## B5PAsSb3 [R3m]
GGA-PBEsol results
calculated bandgap: 0.44 eV

## GaPO4 [I-4], +1% uniaxial strain along [110]
HSE results
calculated bandgap: 6.86 eV
lab value: unstrained GaPO4 (P3121): band gap = 7.1 eV

## ScInS2 [P63/mmc], (0001) biaxial strain, ε = -4.5%
r²SCANh results
calculated bandgap: 1.07 eV

## BaSiSe3 [C2/m]
r²SCAN results
calculated bandgap: 2.57 eV